Lattice constant c: calculated and measured

CaAgP (P-62m). Calculations give 4.189 Å with r²SCAN, 4.145 Å with GGA-PBEsol and 4.201 Å with GGA-PBE. Experiment gives 4.161 Å (hexagonal ordered-Fe2P type, 300 K, powder XRD) and 4.174 Å (powder, Guinier X-ray diffraction).

tetragonal TlS (I4/mcm). Calculations give 6.812 Å with GGA-PBEsol, 6.845 Å with AM05, 6.892 Å with HSE, 6.792 Å with HSEsol and 6.9 Å with r²SCAN. Measurements give 6.8 Å (TlSe type (B37), tetragonal, X-ray diffraction), 6.807 Å (synthetic) and 6.79 Å (TlSe type, polycrystal, X-ray diffraction).

Pb2CoTeO6 (R-3). Calculations give 13.74 Å with HSE. Measurements give 13.855 Å (295 K, neutron powder diffraction).

Pr2InGe2 (P4/mbm). Calculations give 4.376 Å with GGA-PBEsol. Experiment gives 4.347 Å (X-ray diffraction).

tetragonal H4NBr. Calculations give 4.109 Å with HSE06+D3. Experiment gives 4 Å (γ, PH4I type (B10), below about -40 C).

YbCu2Si2 (I4/mmm). Calculations give 9.882 Å with r²SCAN. Measurements give 9.987 Å (ThCr2Si2 type, powder, 300 K, X-ray diffraction).

EuGe2 (P-3m1). Calculations give 4.514 Å with GGA-PBEsol. In the lab it is 4.995 Å (hexagonal, EuGe2 type) and 4.998 Å (EuGe2 type, powder X-ray diffraction).

tetragonal CaTiO3. Calculations give 7.794 Å with r²SCAN, 7.754 Å with HSE, 7.829 Å with GGA-PBE, 7.763 Å with GGA-PBEsol and 7.707 Å with LDA. Measurements give 7.783 Å (tetragonal, high-temperature phase, between 1498 and 1634 K).

SnF4 (I4/mmm). Calculations give 8.81 Å with GGA-PBE, 8.372 Å with HSE, 8.174 Å with GGA-PBEsol, 7.867 Å with r²SCAN and 7.567 Å with LDA. Measurements give 7.93 Å (SnF4 type) and 7.924 Å (powder, Guinier-de Wolff X-ray diffraction).

CdCl2-type NiI2. Calculations give 20.62 Å with r²SCAN, 18.03 Å with LDA, 22.26 Å with HSE, 22.3 Å with PBE0 and 18.83 Å with GGA-PBEsol. In the lab it is 19.808 Å (rhombohedral R-3m layered, 300 K, hexagonal setting, neutron diffraction) and 19.63 Å (CdCl2 type, X-ray diffraction).

TaP (I41md). Calculations give 11.29 Å with GGA-PBEsol, 11.24 Å with LDA, 11.41 Å with GGA-PBE and 11.41 Å with r²SCAN. Measurements give 11.34 Å (body-centred tetragonal, non-centrosymmetric, single crystal, 300 K, x-ray diffraction), 11.339 Å (295 K, powder X-ray diffraction), 11.341 Å (NbAs type) and 11.33 Å.

HfCuSi2 (P4/nmm). Calculations give 8.976 Å with r²SCAN. Experiment gives 8.99 Å (AsCuSiZr type, X-ray diffraction).